Computed values

| Formula | Space group | System | Functional | Remark | Result | experiment |
|---|---|---|---|---|---|---|
| orthorhombic ordered TiSe0.5S0.5 | Imm2 | - | GGA-PBE | - | cell parameter a 3.345 angstrom; b 6.627 angstrom; lattice constant c 5.798 angstrom | - |
| Si2CGe | P3m1 | - | r²SCAN | - | cell parameter a 3.449 angstrom; lattice constant c 5.899 angstrom | - |
| orthorhombic K3AuGe4 | Pmmn | - | GGA-PBEsol | - | cell parameter a 6.571 angstrom; b 11.90 angstrom; lattice constant c 6.076 angstrom; crystal density 4.227 g/cm3; mean nearest-neighbour (NN) spacing 2.834 angstrom; shortest interatomic distance 2.555 angstrom | a = 6.655, b = 11.911, c = 6.081 Å (on the paper's own axes) |
| orthorhombic PbSn4SeTe4 | Fmm2 | Bi_Te defect (site 2 of 4), 1 of 12 replaced | GGA-PBE | doubtful: the k-mesh, or the interpolation on it, may be too coarse | cell parameter a 6.290 angstrom; b 6.420 angstrom | - |
| tetragonal ScTaMnCo | P4mm | - | GGA-PBEsol | - | cell parameter a 3.050 angstrom; lattice constant c 6.131 angstrom; crystal density 9.891 g/cm3; mean nearest-neighbour (NN) spacing 2.605 angstrom; shortest interatomic distance 2.550 angstrom | - |
| trigonal ordered Cd0.5Zn0.5O | P3m1 | Cu_Zn defect, -2.4% biaxial strain in the (0001) plane (indexed on the ordered cell), 1 in 9 | GGA-PBEsol | - | cell parameter a 3.292 angstrom; lattice constant c 5.756 angstrom; avg. dopant–NN distance (4 neighbors) 1.977 angstrom; relative variation of the volume per atom -0.053 % | - |
| CdZnTe2 | P-4m2 | Ag substituting for Cd, 12.5% Ag | LDA | - | cell parameter a 4.338 angstrom; lattice constant c 6.305 angstrom; avg. dopant–NN distance (4 neighbors) 2.688 angstrom; relative variation of the volume per atom -1.107 % | - |
| trigonal WMo3Se3Te5 | P3m1 | - | rev-vdW-DF2 | - | cell parameter a 3.443 angstrom; lattice constant c 27.41 angstrom | - |